{"compound": "PtNiGeSi", "space_group": "Pm, monoclinic", "system": "(100) biaxial strain, ε = +1%", "method": "DFT-PBE", "volume [Å³/atom]": 14.8}
{"compound": "rocksalt VN", "space_group": "Fm-3m, cubic", "method": "AM05", "volume [Å³/atom]": 8.5, "measured": "volume = 8.82 Å³/atom (293 K, diffraction)"}
{"compound": "L1₁-ordered PtCu", "system": "(0001) biaxial strain, ε = +0.5%", "method": "DFT (r2SCAN)", "volume [Å³/atom]": 13.7}
{"compound": "bismuth bromide BiBr3", "space_group": "P6322, hexagonal", "system": "(0001) biaxial strain, ε = -1.5%", "method": "rev-vdW-DF2", "volume [Å³/atom]": 33.5, "measured": "unstrained BiBr3 (C2/m): volume = 36.37 Å³/atom (diffraction)"}